r²SCAN+rVV10 gives GaMo<sub>3</sub>Se<sub>3</sub> [P-3, trigonal] a theoretical density of 6.83 g/cm³, a formation energy with respect to competing phases of 129 meV atom⁻¹, a cohesive energy (E<sub>coh</sub>) of 4.60 eV atom⁻¹ and a total DOS at the Fermi energy of 0.03 per eV per atom.
r2SCAN predicts that Th<sub>2</sub>IrCd [Cmcm, orthorhombic] has a ΔH<sub>f</sub> of -0.47 eV atom⁻¹.
r²SCAN+U gives BiFeO<sub>3</sub> [P4mm, tetragonal] a theoretical density of 7.83 g/cm³ and a formation energy with respect to competing phases of 19 meV atom⁻¹. Experiment gives BiFeO3 (phase not stated) a density of 8.38 g/cm³ (ceramic, X-ray density, nominal composition, minor impurity phases present, X-ray diffraction).
r²SCAN+rVV10 predicts that Au2S [Pn-3m] (no spin) has a mean atomic volume of 24.1 Å³ per atom. Measurements on Au2S (Pn-3m) find a volume of 21.09 Å³/atom (diffraction).
r2SCAN predicts that AgNbF<sub>6</sub> [Fm-3m, cubic] has a mean atomic volume of 20.5 Å³ per atom.
r2SCAN gives the (101) surface of CuAl2PN4 [I-42m] a specific surface energy of 2.29 J m⁻².
r2SCAN predicts that Co4Ni8Zn3Ga [Pm-3m] has a ferromagnetic stabilization energy relative to the lowest competing magnetic order of 5 meV per magnetic atom.
r2SCAN gives Ag<sub>5</sub>(BF<sub>4</sub>)<sub>2</sub>F<sub>4</sub> [P-1, triclinic] (remark: the magnetic order is undecided) a maximum magnetic moment on an individual atom of 0.49 Bohr magnetons, a volume magnetization μ<sub>0M</sub> of 0.05 T and a ferromagnetic stabilization energy relative to the lowest competing magnetic order of -2 meV per magnetic atom.
r2SCAN gives BaCu<sub>3</sub>O<sub>4</sub> [Cmmm, orthorhombic] a calculated minimum direct energy gap of 1.05 eV.
r²SCAN+U gives CuZnO<sub>2</sub> [Pna2<sub>1</sub>, orthorhombic] (remark: the magnetic order is undecided) a maximum magnetic moment on an individual atom of 0.69 Bohr magnetons, a volume magnetization μ<sub>0M</sub> of 0.26 T and a ferromagnetic stabilization energy relative to the lowest competing magnetic order of 0.0 meV per magnetic atom.
r2SCAN gives BeZnP2 [Pca21] a ΔH<sub>f</sub> of -0.22 eV atom⁻¹.
r2SCAN predicts that MnPdAl<sub>2</sub> [I4/mmm, tetragonal] has a net spin moment of 0.00 μB per atom.
r²SCAN+rVV10 predicts that KAgI<sub>2</sub> [P-42<sub>1</sub>m, tetragonal] has an incompressibility of 14 GPa.
r2SCAN predicts that TiNbMnNi [F-43m, cubic] has a calculated electronic band gap of 0.00 eV.
r²SCAN+U predicts that LaMnF<sub>6</sub> [C2/c, monoclinic] has a theoretical density of 5.13 g/cm³.
r2SCAN predicts that Nb<sub>2</sub>O<sub>3</sub> [R-3, rhombohedral] has a mean atomic volume of 13.7 Å³ per atom.
r²SCAN+U predicts that Cu<sub>3</sub>Mg<sub>2</sub>OsO<sub>6</sub> [C2/m, monoclinic] has a net spin moment of 0.00 μB per atom.
r2SCAN predicts that InMo<sub>3</sub>N<sub>5</sub> [P-62m, hexagonal] has a mean atomic volume of 11.8 Å³ per atom.
HSE06 gives Ca<sub>2</sub>Si [P4/n, tetragonal] a calculated minimum direct energy gap of 1.01 eV. When Ca2Si (Pnma) is measured, the band gap is 0.9 eV (298 K, from conductivity slope or optical absorption edge, not stated which).
r²SCAN+DMFT at 600 K with a fixed double counting, paramagnetic gives MnFe [R-3m] (double counting: fixed, kelvin: 600) a PM-state E<sub>gap</sub> (DMFT) of 0.0 eV and a largest single-axis instantaneous local moment from dynamical mean-field theory of 3.13 Bohr magnetons.
r2SCAN gives Fe<sub>3</sub>Rh<sub>2</sub> [R-3m, rhombohedral] a ΔH<sub>f</sub> of -0.16 eV atom⁻¹.
r²SCAN+rVV10 gives SnNb<sub>2</sub>O<sub>5</sub> [C2/m, monoclinic] a ΔH<sub>f</sub> of -2.48 eV atom⁻¹.
r2SCAN predicts that Y<sub>4</sub>Mn<sub>3</sub>Ga<sub>4</sub>Al [R3m, rhombohedral] has an incompressibility of 72 GPa.
r2SCAN gives Zr<sub>3</sub>Co<sub>5</sub>Ni<sub>16</sub> [P-43m, cubic] a net spin moment of 0.63 μB per atom.
r2SCAN predicts that Sc<sub>2</sub>WN<sub>4</sub> [Fd-3m, cubic] has a rigidity modulus of 113 GPa and a Young modulus of 289 GPa.
r2SCAN gives Na2FeAlMo2O10 [P-6m2] a theoretical density of 3.81 g/cm³, a formation energy with respect to competing phases of 82 meV atom⁻¹ and a cohesive energy (E<sub>coh</sub>) of 5.34 eV atom⁻¹.
r2SCAN predicts that PtGe2O6 [P42/mnm] (no spin) has an incompressibility of 258 GPa.
HSE06 predicts that Sr<sub>3</sub>IrO<sub>5</sub> [C2/c, monoclinic] (remark: the magnetic order is undecided) has a maximum magnetic moment on an individual atom of 0.51 Bohr magnetons, a volume magnetization μ<sub>0M</sub> of 0.03 T and a ferromagnetic stabilization energy relative to the lowest competing magnetic order of 1 meV per magnetic atom.
r²SCAN+DMFT at 600 K with a fixed double counting predicts that Co3Rh4ZnAl4 [P4/mmm] (double counting: fixed, bands: r2scan, kelvin: 600) has a percentage of magnetic-ion-derived states at the poorer edge of the DMFT gap E<sub>g</sub>, reported as 0 if E<sub>g</sub> is zero or set by a wide band of 0.00 %.
r2SCAN predicts that Ca<sub>3</sub>MoO<sub>5</sub> [C2/m, monoclinic] has a theoretical density of 4.10 g/cm³, a formation energy with respect to competing phases of 53 meV atom⁻¹ and a cohesive energy (E<sub>coh</sub>) of 5.75 eV atom⁻¹.
r2SCAN gives Ti<sub>2</sub>FeCo<sub>2</sub>Sb<sub>3</sub> [P3m1, trigonal] a rigidity modulus of 58 GPa and a Young modulus of 148 GPa.
r2SCAN gives Ir<sub>3</sub>TaO<sub>8</sub> [Immm, orthorhombic] (remark: the magnetic order is undecided) a maximum magnetic moment on an individual atom of 0.06 Bohr magnetons, a volume magnetization μ<sub>0M</sub> of 0.02 T, a Fermi-level spin polarization magnitude of 40 % and a ferromagnetic stabilization energy relative to the lowest competing magnetic order of 1 meV per magnetic atom.